| Compound | Space group | System | Functional | Remark | Result | lab value |
|---|---|---|---|---|---|---|
| YRu4Si6 (yttrium ruthenium silicide) | I-42m | uniaxially strained by -3% along [110] | TM | - | density of states within about 0.4 eV of the Fermi level 0.359 states/eV per atom | - |
| NbMoSe4 (niobium molybdenum selenide) | Pmmn | - | HSE12 | - | density of states within about 0.4 eV of the Fermi level 0.320 states/eV per atom | - |
| Ta2CrFe | Fm-3m | - | r2SCAN meta-GGA | - | density of states within about 0.4 eV of the Fermi level 0.445 states/eV per atom | - |
| YRu3AlSn | P-6m2 | - | rVV10 | - | density of states within about 0.4 eV of the Fermi level 1.128 states/eV per atom | - |
| Mo3Co4Ni5 intermetallic | P4/mmm | uniaxially strained by -1.5% along [110] | revTPSS | - | density of states within about 0.4 eV of the Fermi level 1.290 states/eV per atom | - |
| IrAlO4 | I41md | at 10 GPa | r2SCAN meta-GGA | - | density of states within about 0.4 eV of the Fermi level 0.284 states/eV per atom | - |
| InSb3Al4N8 | R3m | - | GGA-PBEsol | - | density of states within about 0.4 eV of the Fermi level 0.252 states/eV per atom | - |
| CrNi3Te4 (chromium nickel telluride) | R3m | 120° magnetic spiral | r2SCAN meta-GGA | - | density of states within about 0.4 eV of the Fermi level 0.761 states/eV per atom; largest spin moment on one atom 2.735 μB | - |
| Ti3Mn8Al | P3m1 | - | GGA-PBEsol | - | density of states within about 0.4 eV of the Fermi level 1.142 states/eV per atom | - |
| S2Te4V3 | P3m1 | in the ferromagnetic phase | rev-vdW-DF2 | - | density of states within about 0.4 eV of the Fermi level 0.804 states/eV per atom; spin polarisation near the Fermi level -8.72 %; largest spin moment on one atom 0.704 μB | - |
| YBa2Ag3O6 | P4/mmm | at 8 GPa | r2SCAN meta-GGA | - | density of states within about 0.4 eV of the Fermi level 0.101 states/eV per atom | - |
| Mn6C2O | Cmmm | - | HSE12 | - | density of states within about 0.4 eV of the Fermi level 0.220 states/eV per atom; spin polarisation near the Fermi level -14.42 %; largest spin moment on one atom 3.767 μB | - |
| Mo2TaSnS8 (molybdenum tantalum tin sulfide) | Amm2 | - | HSE06+D3(BJ) | - | density of states within about 0.4 eV of the Fermi level 0.249 states/eV per atom | - |
| CaRuPb2O6 (calcium ruthenium lead oxide) | R-3 | ordered R-3 structure with 57% unlike-atom pairs | HSE06 hybrid DFT | doubtful: the run may have ended in a false, metastable or unconverged electronic or spin state | density of states within about 0.4 eV of the Fermi level 0.165 states/eV per atom; spin polarisation near the Fermi level 94.16 % | - |
| L10 FePd | P4/mmm | spins up-up-down | SCAN+rVV10 | - | density of states within about 0.4 eV of the Fermi level 0.891 states/eV per atom; spin polarisation near the Fermi level -24.70 %; largest spin moment on one atom 3.217 μB; energy relative to the parallel start 240.3 meV per Fe atom | FePd (P4/mmm): ordered moment = 3.01 μB (for Fe, extrapolated from room temperature to 0 K, by neutron diffraction) |
| Ge5Si7C4 | Pm | at 20 GPa | r2SCAN meta-GGA | - | density of states within about 0.4 eV of the Fermi level 0.102 states/eV per atom | - |
| HfSe5Te5Zr4 | P3m1 | in the HfTi4Se5Te5 lattice | r2SCAN+rVV10 | - | density of states within about 0.4 eV of the Fermi level 0.257 states/eV per atom | - |
| YbRuS3 | Pnma | - | HSE06 hybrid DFT | doubtful: the cells may be in different spin or electronic states, so their differences needn't come from the stated change | density of states within about 0.4 eV of the Fermi level 0.782 states/eV per atom | - |
| Hf5ZrSe8 | P1 | -0.5% uniaxial strain along [001] | r2SCAN meta-GGA | - | density of states within about 0.4 eV of the Fermi level 0.440 states/eV per atom; energy relative to the unstrained cell 0.163 meV/atom; uniaxial stress, positive in tension -0.526 GPa | - |
| InNi8CuSn2 intermetallic | P3m1 | in the PdNi8CuSn2 lattice | GGA-PBEsol | - | density of states within about 0.4 eV of the Fermi level 0.811 states/eV per atom | - |
| Mg8Cu5AuGe2 (magnesium copper gold germanide) | C2/m | under an applied pressure of 2 GPa | r2SCAN meta-GGA | - | density of states within about 0.4 eV of the Fermi level 0.263 states/eV per atom | - |
| Ca4ZnCu5In2 intermetallic | Amm2 | - | r2SCAN meta-GGA | - | density of states within about 0.4 eV of the Fermi level 0.427 states/eV per atom | - |
| Ta8Nb2Pd intermetallic | C2/m | - | DFT-LDA | - | density of states within about 0.4 eV of the Fermi level 0.979 states/eV per atom | - |
| CsCl-type CoSi | Pm-3m | spins alternating (111) planes | rVV10 | - | density of states within about 0.4 eV of the Fermi level 0.939 states/eV per atom; largest spin moment on one atom 0.000 μB; energy relative to the ferromagnetic start 24.47 meV per Co atom | - |